First-principles data

[HSE06] γ-lithium tetrathiophosphate: lattice constant a = 7.727 Å, lattice constant b = 6.583 Å, lattice constant c = 6.186 Å [measured: a = 7.756, b = 6.563, c = 6.136 Å (298 K, time-of-flight neutron powder diffraction, on the paper's own axes)]
[N12] Ni3C (R-3c), Br substituting for C, 1 in 8: density of states within about 0.4 eV of the Fermi level = 0.597 states/eV per atom
[r2SCAN] Ga2 In1 Y5 (I4/mcm): density of states within about 0.4 eV of the Fermi level = 0.833 states/eV per atom
[BEEF-vdW] Au1 Ge1 La2 (P2₁/m): density of states within about 0.4 eV of the Fermi level = 1.014 states/eV per atom
[PBEsol] Zr4IrGa (I422), (100) surface, 6.6 Å film: density of states within about 0.2 eV of the Fermi level = 0.977 states/eV per atom
[HSE06] YScTe (P4/nmm), (100) surface, 8.4 Å film: density of states within about 0.2 eV of the Fermi level = 0.668 states/eV per atom
[HSE06] Au5Ag3In6Sn2 (Pmm2), neutral In vacancy (site 2 of 4), 32-atom cell: density of states within about 0.4 eV of the Fermi level = 0.300 states/eV per atom
[rVV10] SnI2O6F2 (P21), sheet, 2 layers: cleavage energy = 0.50 J/m²
[PBEsol] Sc1 Te2 (C2/m), point defect Ti_{Sc}, 1/10 substitution: substitution energy = 1.11 eV
[HSE03] Al3 Ru1 Sn2 Y3 (P-62m): density of states within about 0.2 eV of the Fermi level = 0.247 states/eV per atom
[HISS] Au1 Ni1 Ti2(110) surface (P4mm), 6.7 Å thick film: theoretical band gap = 0.00 eV
[PBEsol] K1 Li3 O12 Ta4 (Im-3): theoretical widest gap near the Fermi level = 3.008 eV, theoretical gap between filled and empty levels = 3.008 eV